{"formula": "C2N2O", "sg": "Pbca, #61", "xc": "N12", "computed energy band gap [eV]": 5.35}
{"formula": "Sr2NiTaO6", "sg": "Fm-3m, #225", "xc": "PBEsol", "remark": "doubtful: two programs disagree under PBEsol", "k at 589 nm": 0.398, "k at 193 nm": 1.018}
{"formula": "Zr3W2", "sg": "I4/mmm, #139", "case": "uniaxial [001] strain of -1.6%", "xc": "MACE-MPA-0 (machine-learned potential)", "average volume per atom [A^3/atom]": 19.8}
{"formula": "VTi3S4Te4", "sg": "P3m1", "xc": "rVV10", "computed energy band gap [eV]": 0.00}
{"formula": "MgZn5S6", "sg": "C222, #21", "xc": "mTASK", "onset energy of strong light absorption (abs. coeff. 10/μm) [eV]": 5.475, "optical reflectance for 589 nm light [%]": 12.74, "RI at 589 nm": 2.110, "k at 589 nm": 0.000, "RI at 193 nm": 2.750, "k at 193 nm": 0.760}
{"formula": "anatase TiO2", "sg": "I41/amd", "case": "-3% biaxial strain in the (001) plane, other dimensions held", "xc": "PBEsol", "ε(0)": 31.8, "expt.": "unstrained TiO2 (anatase, I41/amd): static permittivity 31 (298 K, at 1 MHz)"}
{"formula": "In2S3 (indium sulfide)", "sg": "Cc, #9", "case": "uniaxial [010] strain of -3%", "xc": "r2SCAN", "harmonic mean of the directional hole effective masses [m_e]": 1.062, "strain energy Es [meV atom⁻¹]": 1.834, "σ_uniaxial (tensile > 0) [GPa]": -0.685}
{"formula": "Ru4IrNi", "sg": "P3m1, #156", "xc": "PET-OMat-S (machine-learned potential)", "lowest optical phonon frequency at Γ (imaginary shown as negative) [1/cm]": 74.20}
{"formula": "Ti3GeSi5", "sg": "I4mm, #107", "xc": "r2SCAN", "DOS near EF (about ±0.2 eV) [states/eV per atom]": 0.692}
{"formula": "In3Ga4P6As", "sg": "R3m", "xc": "PBEsol", "ΔHf [eV per atom]": -0.28}
{"formula": "PtTi", "sg": "R-3m, #166", "xc": "PET-OMAD-S (machine-learned potential)", "total energy with respect to the P213 structure [meV atom⁻¹]": 231.2}
{"formula": "Ge2H2Cl4", "sg": "P2_1/c, #14", "xc": "HSE06", "remark": "doubtful: it includes the strain energy of another functional's geometry", "ΔHf [eV per atom]": -0.60}
{"formula": "Ba2CdN2", "sg": "I4/mmm, #139", "case": "uniaxial [110] strain of -0.5%", "xc": "GLLB-SC", "remark": "doubtful", "harmonic mean of the directional hole effective masses [m_e]": 0.960}
{"formula": "SnS (tin monosulfide)", "sg": "P2_1/m, #11", "xc": "rev-vdW-DF2", "average volume per atom [A^3/atom]": 24.4, "expt.": "SnS (Pnma): volume 24.31 Å³/atom (diffraction)"}
{"formula": "Co2B (dicobalt boride)", "sg": "Pnma, #62", "xc": "PBEsol", "net magnetization [μ_B/atom]": 0.44, "expt.": "Co2B (I4/mcm): saturation moment per atom 0.5222 μB (single crystal, easy-axis spontaneous magnetization from Arrott-Belov plots)"}
{"formula": "ordered Cd0.6Hg0.4S0.8Te0.2", "sg": "Imm2, #44", "xc": "r2SCAN", "computed energy band gap [eV]": 0.26}
{"formula": "AuIn2AsS2", "sg": "I-4m2, #119", "xc": "LDA", "computed energy band gap [eV]": 0.00}
{"formula": "Ti4CN3", "sg": "Cmmm, #65", "case": "uniaxial [010] strain of +1.6%", "xc": "PET-OMAD-S (machine-learned potential)", "strain energy Es [meV atom⁻¹]": 3.744, "σ_uniaxial (tensile > 0) [GPa]": 7.733}
{"formula": "PtZrSe3Te", "sg": "Pm", "case": "+0.75% uniaxial strain along [001]", "xc": "HSE06", "remark": "doubtful", "computed energy band gap [eV]": 0.30}
{"formula": "CsBr3 (cesium tribromide)", "sg": "R-3m, #166", "xc": "r2SCAN", "electron effective mass [m_e]": 1.55}
{"formula": "IrPt", "sg": "I4_1/amd, #141", "xc": "HISS", "average volume per atom [A^3/atom]": 14.4}
{"formula": "NaAu3HfTe4", "sg": "P-43m", "case": "+2.4% biaxial strain in the (001) plane", "xc": "HSE06", "computed direct band gap [eV]": 1.592, "harmonic mean of the directional hole effective masses [m_e]": 0.360, "strain energy Es [meV atom⁻¹]": 5.814, "avg. in-plane stress (+ = tension) [GPa]": 1.147}
{"formula": "Nb2VNi", "sg": "Ama2, #40", "case": "uniaxial [010] strain of +1.6%", "xc": "rev-vdW-DF2", "DOS near EF (about ±0.2 eV) [states/eV per atom]": 1.379}
{"formula": "CuMnS2", "sg": "P6_3/mmc, #194", "xc": "HSE06", "largest single-site spin moment (m_max) [μB]": 2.100}